Calculated properties

Zn2Te3O8 in C2/c was studied in HSE06+D3, where its average volume per atom equals 14.3 Å^3/atom. In the lab, it shows a volume of 14.82 Å³/atom (diffraction).